First-principles data

samarium [R-3m] by PBE → volume 38.4 Å^3/atom; vs expt.: volume = 33.12 Å³/atom (diffraction)
WSSe [R3m], sheet, 3 layers by HSE06 → calculated energy band gap 0.83 eV; vs expt.: WSSe (R3m): optical gap = 1.84 eV (film, 1 layer, photoluminescence band centre)
W2GeSi3 [P2/m] by LAK → near-Fermi-level density of states (DOS, window half-width ≈ 0.4 eV) 0.107 states/eV per atom
phenacite-type germanium nitride, (0001)-oriented surface, 7.7 Å thick by PBE → ionization energy 5.91 eV
AlIn3N4 [Pm], neutral Al_In center (site 2 of 3), 32-atom cell, chemical potentials of the pure elements by SevenNet-0+D3(BJ) (machine-learned potential) → E_form -2.97 eV
AlAs3GaIn [P3m1], Cd_Ga center, on 1 of 4 sublattice sites by r²SCAN → a 4.123 Å, c-axis lattice parameter 10.19 Å, mean distance between the dopant and its 4 nearest neighbours 2.619 Å, relative change in volume per atom 1.541 %
CHf2N3Ti2 [R-3m], (11-20)-oriented surface, 7.8 Å thick by PBE → surface energy σ 2.81 J/m²
γ-silicon nitride, Al_Si center (4-fold site), on 1 of 12 sublattice sites by PBE → substitutional energy 1.34 eV
niobium, (110)-oriented surface, 18.7 Å thick by PBEsol (remark: doubtful: it includes the strain energy of another functional's geometry) → surface energy σ 2.27 J/m²; vs expt.: Nb (Im-3m): mean surface energy = 2.1 J/m² (high temperature, printed temperature unit doubtful)
CuIr [R-3m] by r²SCAN → formation enthalpy 0.09 eV/atom
S2Se3TeZn6 [P2] by PBE+rVV10L+U → direction-averaged hole mass m_h (harmonic mean) 0.372 mₑ
epsilon-InSe [P-6m2], sheet, 2 layers by HSEsol → E_vac − E_CBM 4.42 eV; vs expt.: InSe (layered, R3m): electron affinity = 4.45 eV (few layers)